The (100) facet of CoPd intermetallic [Pmmn] (6.6 Å film) was studied in LDA, where its density of states within about 0.2 eV of the Fermi level equals 1.197 states/eV per atom, its spin polarisation near the Fermi level equals -67.64 % and its largest spin moment on one atom equals 2.047 μB.
A neutral vacant F site (VF) (next to 4 Ba) in barium tetrafluorostannate [P4/nmm] (24-atom cell, from the pure elements) was studied in vdW-DF-cx, where its defect formation energy equals 5.69 eV.
When undoped PbBr2 (Pnma) is measured, the optical gap is 3.93 eV (8 K, two-photon excitation spectroscopy). Within HSE03, a neutral vacant Br site (VBr) (site 2 of 6) in lead bromide [P3m1] (36-atom cell) is found to have a calculated widest gap near the Fermi level of 2.072 eV, a calculated gap between filled and empty levels of 0.442 eV, a net spin moment of the cell of 1 μB and a largest spin moment on one atom of 0.091 μB.
The (010) facet of In2GaAsSb2 [Imm2] (13.5 Å film) was studied in r2SCAN, where its calculated smallest direct gap equals 0.177 eV.